- BiCuO3(001) slab (#14), 4.2-Å-thick slab: r2SCAN+D3(BJ)-ATM calculated Eg (direct) 0.652 eV
- cadmium iodide (#166): HSE06+D3 calculated Eg (direct) 3.492 eV; vs measured: CdI2 (P63mc): smallest direct gap 3.8 eV (at an unstated temperature, by optical reflectivity, on a single crystal)
- Be2LiNaAs2 (#164): HSE calculated Eg (direct) 2.529 eV
- PdPt3Se8 (#166), 2D sheet, 2-layer: optB86b-vdW calculated Eg (direct) 0.688 eV
- lisiguangite (BiPtCuS3), (001) surface plane, 6.2-Å-thick slab: r2SCAN+D3(BJ)-ATM+SOC calculated Eg (direct) 0.936 eV
- barium calcium tungstate(010) slab (#12), 5.9-Å-thick slab: HSE calculated Eg (direct) 3.778 eV; vs measured: bulk Ba2CaWO6 (I4/m): band gap 3.6 eV (powder, diffuse reflectance)
- copper aluminum diselenide(101) slab (#84), 4.2-Å-thick slab: HSE12 calculated Eg (direct) 3.260 eV; vs measured: bulk CuAlSe2 (I-42d): band gap 2.61 eV (diffuse reflectance)
- Ba2Se3(010) slab (#2), 19.6-Å-thick slab: HSE calculated Eg (direct) 2.429 eV